First-principles data

crystal  symmetry  system  experiment  method  result
Pt2Hf2S3Se5  P3m1  at 2 gigapascals  -  r²SCAN+D3(BJ)  volume 21.3 Å3/atom
SrSe2 (strontium selenide)  Pnnm  -  -  HSE06 hybrid DFT  calculated direct gap E_g,dir 2.596 eV
chromium diarsenide (CrAs2)  Pnnm  +−+− spin arrangement  -  r2SCAN meta-GGA  DOS near E_F (about ±0.4 eV) 0.351 states/eV per atom; max. atomic spin moment m_s 1.901 μ_B; total energy with respect to the solution started from parallel spins 91.27 meV per Cr atom
YCoGa5 intermetallic  P4/mmm  -  band gap = 0 eV (a metal, no gap)  PBEsol+DMFT  calculated band gap 0.00 eV